At the r2SCAN+D3(BJ) level, C4MnNO5 (No. 15) shows a formation enthalpy of -0.7 eV per atom.

At the LDA+U level, NiOF3 (C2/m) shows a computed VBM–CBM gap of 0.0 eV.

According to LDA, PtTiGeSi (No. 99) has a K_0 of 164 GPa.

According to LAK, NbCo2Ir (No. 225) has a computed VBM–CBM gap of 0.0 eV.

At the r²SCAN level, Zn2CdS3 (No. 36) shows a formation enthalpy of -0.9 eV per atom.

According to MACE-MPA-0+D3(BJ) (machine-learned potential), Au2HgGeS4 (Pmn21) has a formation enthalpy of -0.2 eV per atom.

At the r²SCAN level, VCu (P4/mmm) shows a c13 of 168.5 GPa, a c33 of 237.3 GPa, a c44 of 121.4 GPa, a ν_VRH of 0.359, a longitudinal sound speed in the polycrystalline material of 5.756 km s⁻¹ and a polycrystalline shear wave velocity of 2.695 km s⁻¹.

According to PBEsol, Ni2Cu2In5Bi (No. 156) (at the lattice parameters of Ni2Ag2In5Bi) has a mean density of states in a window of roughly ±0.2 eV centred on E_F of 0.476 states/eV per atom.

At the r2SCAN+D3(BJ) level, LiH3NCl (P21) shows a computed minimum direct band gap of 5.764 eV.

At the HSE06 level, SrCdF4 (No. 63) (at the lattice parameters of SrCaF4) shows a computed minimum direct band gap of 5.595 eV.

According to PBEsol, MgLaCu2 (Fm-3m) has a formation enthalpy of -0.1 eV per atom.

According to MGGAC, Mo6W5Ru (No. 71) (at the lattice parameters of Ta6W5Ru) has a mean density of states in a window of roughly ±0.4 eV centred on E_F of 0.771 states/eV per atom.

At the MS2 level, PbCdTe2 (No. 160) shows a harmonic mean of the directional hole effective masses of 0.477 m₀.

According to DD-r2SCANH, skippenite (Bi2Se2Te) has a computed VBM–CBM gap of 1.3 eV. Measurements on Bi2Se2Te (alloy, R-3m) find a band gap of 0.25 eV (ARPES at 10-80 K).

At the HISS level, Ta3Ru4Zn (No. 166) shows a computed VBM–CBM gap of 0.0 eV.

At the LDA level, Nb3Se2Te4 (P-6m2) (remark: doubtful: it includes the strain energy of another functional's geometry) shows a formation enthalpy of -0.6 eV per atom.

According to r2SCAN+SOC, CaAgZnSi2 (No. 5) has a computed VBM–CBM gap of 0.0 eV.

At the RS-DDH level, Sc4SiGeO10 (No. 119) (+3% [110]/[001] shear strain) shows a computed VBM–CBM gap of 5.4 eV.

At the PBEsol level, zirconium titanate (ZrTiO4) (No. 109) (at 12 gigapascals) shows an average volume per atom of 11 Å³ per atom.

According to r²SCAN, U4Ir4TlIn (No. 83) (+2.25% (001) biaxial strain, out-of-plane dimension fixed) (remark: doubtful) has an E_strained − E_unstrained of 18.32 meV atom⁻¹ and an average in-plane stress (σ_xx + σ_yy)/2 (tensile > 0) of 5.803 GPa.

According to HSE06+D3, C5H4N2O3S2 (P-1) (at 1 GPa) has a computed minimum direct band gap of 3.352 eV.

At the WC level, CuAl2-type iron digermanide (uniaxially strained by +0.75% along [001]) shows a magnetic moment of 0.4 Bohr magnetons per atom.

According to PET-OMAD-S+D3(BJ) (machine-learned potential), Ag2SnCl6 (No. 148) (-2% (0001) biaxial strain) has an E_strained − E_unstrained of 3.547 meV atom⁻¹ and an average in-plane stress (σ_xx + σ_yy)/2 (tensile > 0) of -1.286 GPa.

At the PBEsol+SOC level, LuAl2Ga6 (No. 191) shows a computed VBM–CBM gap of 0.0 eV.